Computed values

linear response in PBEsol gives barium silver hydride (BaAgH3) (space group #221) an electron-phonon coupling parameter λel-ph of 0.53.

DD-r2SCANH with spin-orbit coupling gives GaSbO4 (space group #109) a theoretical energy band gap of 4.0 eV.

r2SCAN+rVV10 predicts that Hg3Cd3Sb2Br6 (space group #164) has a ρ of 6.20 g cm⁻³, a decomposition energy (negative if stable) of 47 meV atom⁻¹ and a cohesive energy of the solid of 2.10 eV/atom.

DFT (PBEsol) gives indium tungsten oxide (InWO3) (space group #221) (wavelength: 633, thickness: 10) a color coordinate difference a* − b* of -4.

r2SCAN+rVV10 gives potassium cadmium antimonide (KCdSb) (space group #129) a ρ of 4.82 g cm⁻³, a decomposition energy (negative if stable) of 6 meV atom⁻¹ and a cohesive energy of the solid of 2.20 eV/atom.

phonons alone in r2SCAN, at 300 K gives tantalum nitride (Ta4N5) (space group #87) a r2SCAN electron mean free path at 300 K of 3.1 nm.

a relaxation time of 10 fs in r2SCAN with spin-orbit coupling gives alpha-Sb2Te3 (temperature: 600, doping: 20) a power factor S²σ at optimal electron doping at 600 K for a relaxation time of 10 fs of 55.9 μW/(cm K²) and a p-type power factor maximised over carrier concentration at 600 K for a 10 fs scattering time of 51.4 μW/(cm K²).

DFT (PBEsol) predicts that NiSi4 (space group P-3m1) (compare: mixture) has a PBEsol equilibrium volume of 17.02 Å³/atom and a PBEsol formation energy of -0.124 eV/atom.

r2SCAN meta-GGA predicts that the (116) surface of PrPd2Si2 (space group I4/mmm) has a surface energy γ of 1.4 J/m^2.

r2SCAN meta-GGA gives lithium iron indium oxide (Li2FeInO4) (space group #25) a largest local moment of 3.62 μB, a spontaneous magnetization of 0.00 T and an E(lowest non-FM order) − E(FM) of -187 meV per magnetic atom.

a calculation of effective masses (r2SCAN on HSE06's structure, without spin-orbit coupling) gives CsSbO2 (space group #15) a mh* along the lightest direction of 1.193 m0, a mh* along the heaviest direction of 17.781 m0 and a splitting between the top two valence bands at the VBM of 1.43 eV.

r2SCAN meta-GGA gives Rb2BrCl5 (space group #166) a r2SCAN electronic dielectric constant of 3.29.

In the lab, Na3PO4 (tetragonal, P-421c) shows a formation enthalpy of -1917 kJ/mol, or -2.484 eV/atom (298 K). r2SCAN meta-GGA gives Na3PO4 (space group #9) a formation energy per atom of -2.3 eV/atom.

DFT (PBEsol) predicts that La3Si3F2 (space group #63) has a minimum plasma frequency over all directions of 0.54 eV, a largest plasma energy ħω_p along any direction of 3.11 eV, an RMS Fermi velocity vF,rms of 3.15 10⁵ m/s, a ρλ product of 32.9 10⁻¹⁶ Ω m², a product of bulk resistivity and mean free path along the most favourable axis of 18.3 10⁻¹⁶ Ω m² and a worst-axis ρλ product of 439.4 10⁻¹⁶ Ω m².

DFT (PBEsol) predicts that the Y-Pd-Be compound YPdBe3 (space group #107) has a net magnetization of 0.0 Bohr magnetons per atom.

r2SCAN meta-GGA predicts that D022 TaNi3 (space group #139) has a net magnetization of 0.0 Bohr magnetons per atom.

In experiments on WB (I41/amd), the volume is 10.27 Å³/atom (diffraction). In experiments on WB (tetragonal, I41/amd), the formation enthalpy is -66.1 kJ/mol (298 K). RPBE gives tungsten boride (WB) (space group #62) (compare: structure) a volume V from the Hammer–Hansen–Nørskov functional (RPBE) of 10.65 Å³/atom and an energy of formation E_f at the RPBE level of -0.333 eV/atom.

DFT (PBEsol) gives lanthanum nickel arsenide (LaNiAs) (space group #194) a net magnetization of 0.0 Bohr magnetons per atom.

r2SCAN+rVV10, from the optical spectrum predicts that Th2O2Te (space group #139) has a Drude plasma energy ħω_p of 2.53 eV.

DFT (PBEsol) gives alpha-MgH2 (space group #136) (temperature: 300) a lattice thermal conductivity along the most conductive direction at 300 K from the Boltzmann transport equation with PBEsol of 35.56 W m-1 K-1, an average lattice thermal conductivity of the isotopically pure crystal at 300 K (BTE, PBEsol) of 31.57 W m-1 K-1, a four-phonon scattering fraction for heat-carrying phonons at 300 K (BTE, PBEsol) of 6 %, a PBEsol BTE phonon MFP at 50% thermal conductivity accumulation at 300 K of 33.2 nm, a phonon thermal conductivity in the a direction at 300 K from the BTE with PBEsol force constants of 24.74 W m-1 K-1 and a κph,b (300 K, PBEsol BTE) of 24.74 W m-1 K-1.

HSE06 hybrid DFT gives β-SbO2 an electronic dielectric constant of 4.52, a lowest optical phonon frequency at Γ of 88 1/cm and a highest Γ-point phonon frequency including LO–TO splitting of 828 1/cm.

r2SCAN+rVV10 predicts that In2SCl3 (space group #166) has an electron DOS mass of 0.43 m0, a lightest principal electron mass of 0.39 m0, an electron effective mass in the heaviest direction of 0.58 m0, a splitting between the lowest and next conduction bands at the conduction band minimum of 0.46 eV, a hole DOS mass of 8.19 m0 and a mh* along the lightest direction of 1.62 m0.

Boltzmann transport with scattering in proportion to the density of states (r2SCAN's bands fitted to HSE06's, with spin-orbit coupling) gives 3R-ZrCl2 (space group #160) a thermopower at 600 K for electron doping of 10²⁰ cm⁻³ in the DOS scattering model of -246 uV/K and a thermopower at p = 10²⁰ cm⁻³ and T = 600 K with a scattering rate proportional to the density of states of 224 uV/K.

r2SCAN meta-GGA predicts that thallium zinc chloride (Tl4ZnCl6) (space group #167) has a ρ of 5.67 g cm⁻³, a decomposition energy (negative if stable) of 34 meV atom⁻¹ and a cohesive energy of the solid of 2.83 eV/atom.

r2SCAN meta-GGA predicts that alpha-NbPd3 has a current spin polarization P (majority minus minority) of 0.0 %.

the Bethe-Salpeter equation (on r2SCAN's bands) gives Ti2O3(OH)2·2H2O (space group #31) a S1 exciton binding energy (BSE) of 1.041 eV, a splitting between the lowest singlet and the lowest bright exciton of 91 meV, an energy spacing from the lowest singlet exciton (S1) to the first nondark one of 1 meV and an exciton singlet–triplet splitting of 155.4 meV.

r2SCAN meta-GGA gives NaSbO3 (space group #167) a net magnetization of 0.0 Bohr magnetons per atom.

r2SCAN+rVV10 gives RbNaP2O6 (space group #1) a V/N of 15 Å³/atom.

r2SCAN+rVV10 gives InI2F (space group #194) a Vzz(I) of 86.06 10²¹ V/m², a field-gradient asymmetry (Vxx − Vyy)/Vzz at the I nucleus of 0.00 and a highest ¹²⁷I NQR frequency of 429.5 MHz.

r2SCAN+rVV10 gives LiAs3O4Cl2 (space group #7) a ρ of 3.80 g cm⁻³, a decomposition energy (negative if stable) of 28 meV atom⁻¹ and a cohesive energy of the solid of 3.87 eV/atom.

r2SCAN, averaged at 300 K predicts that cubic perovskite RbTaO3 has a direction-averaged hole mass of 2.099 m0.

r2SCAN meta-GGA gives Ba3SnSe3S (space group #160) a ρ of 4.78 g cm⁻³, a decomposition energy (negative if stable) of 10 meV atom⁻¹ and a cohesive energy of the solid of 4.41 eV/atom.